DFT results

Q: What does PET-MAD-S 1.6 (machine-learned potential) give for B3 AgBr?
A: The volume per atom is 30.5 Å3/atom.
Measurements on AgBr (Fm-3m) find a volume of 24.04 Å³/atom (diffraction).

Q: What does PET-MAD-S 1.6 (machine-learned potential) give for ordered Ta₀.₅Nb₀.₅C in P6̄, hexagonal?
A: The stiffness matrix element C44 is 143.9 GPa.

Q: What does PET-OMAD-S (machine-learned potential) give for epsilon-W₂C (+1.5% equibiaxial strain in (0001))?
A: The volume per atom is 12.5 Å3/atom.

Q: What does HSE06 give for a 2D sheet of WS₂?
A: The theoretical bandgap energy is 2.52 eV.

Q: What does r2SCAN give for Hf₂WVO₈ in Cmmm, orthorhombic (+2% equibiaxial strain in (100))?
A: The volume per atom is 12.3 Å3/atom.

Task: estimate the PET-OMat-S (machine-learned potential) result for ordered NiSi₀.₂₅Ge₀.₇₅ in P2₁/m, monoclinic.
Answer: softest optical mode frequency at q = 0 (negative if unstable) 73.84 cm^-1

Q: What does PBE+D3(BJ) give for ZrCl₃ in P6₃/mcm, hexagonal?
A: The volume per atom is 26.1 Å3/atom.
When ZrCl3 (C2/m) is measured, the volume is 40.84 Å³/atom (diffraction).

Q: What does MACE-MPA-0 (machine-learned potential) give for Cu3Ag3Sn2 in R3m?
A: The softest optical mode frequency at q = 0 (negative if unstable) is 12.42 cm^-1.

Task: estimate the r2SCAN result for PbFCl-type SrFBr (ε_[110] = -3%, uniaxial).
Answer: strain energy per atom 3.519 meV per atom and uniaxial stress σ (positive in tension) -1.610 GPa

Task: estimate the MACE-MPA-0 (machine-learned potential) result for AgIn in P6̄m2, hexagonal.
Answer: volume per atom 21.2 Å3/atom

Task: estimate the HSE06 result for ordered HgSe₀.₅Te₀.₅ in P3m1, trigonal (with the lattice vectors of Cd₂SeTe).
Answer: theoretical bandgap energy 0.00 eV

Task: estimate the LDA result for ReWS4 in P-6m2 (on the lattice of TaWS4).
Answer: total magnetic moment per atom 0.06 μB per atom

Task: estimate the PBEsol result for Li₇Mn₄RhO₁₂ in C2, monoclinic.
Answer: heat of formation -1.87 eV atom⁻¹

Q: What does HSEsol give for ZrSn₃S₄Se₄ in P3m1, trigonal (+2.4% equibiaxial strain in (0001))?
A: The theoretical bandgap energy is 0.99 eV.

Q: What does PBEsol give for ordered YSc₂.₅Ga₀.₅N₄ in P4/mmm, tetragonal?
A: The stiffness matrix element C44 is 139.9 GPa, the Voigt-Reuss-Hill Poisson ratio ν_VRH is 0.217, the longitudinal wave speed c_L in a polycrystal is 8.594 km/s, the shear sound speed (polycrystalline) is 5.164 km/s and the Debye temperature from elastic wave velocities is 746.1 K.

Task: estimate the rev-vdW-DF2 result for YAlN₂ in R3̄m, rhombohedral.
Answer: bulk elastic modulus 186 GPa

Q: What does HSE06 give for a 2D sheet of GaSe?
A: The electron affinity is 3.40 eV.

Task: estimate the PBE0@PBE result for a 2D sheet of BiInSe₂Te.
Answer: theoretical direct gap E_g,dir 2.406 eV

Task: estimate the LDA result for ZnSnO₂ in P4mm, tetragonal.
Answer: theoretical direct gap E_g,dir 1.768 eV

Task: estimate the PET-OMat-S (machine-learned potential) result for ZnFeO₂ in Pmmm, orthorhombic (remark: doubtful).
Answer: Debye temperature from elastic wave velocities 424.6 K

Task: estimate the PBEsol result for B2 CoAl.
Answer: volume per atom 11.3 Å3/atom

Q: What does r2SCAN+D3(BJ) give for Be₂BiI in P3m1, trigonal (remark: doubtful: the gap is so narrow that the bands may be inverted)?
A: The directionally averaged hole effective mass (harmonic mean) is 0.268 m₀.

Task: estimate the r2SCAN result for ordered Ge₀.₅Si₂.₅N₄ in Pm, monoclinic (+1% equibiaxial strain in (001)).
Answer: maximum first-shell bond length around nitrogen 1.837 Å and lattice strain Δd/d_0 of the (001) planes -0.748 %

Task: estimate the GFN1-xTB (tight binding) result for ordered Mo₀.₅W₀.₅SSe in P6̄m2, hexagonal (-0.75% equibiaxial strain in (0001)).
Answer: strain energy per atom 1.264 meV per atom and mean in-plane stress σ_∥ (positive = tensile) -1.494 GPa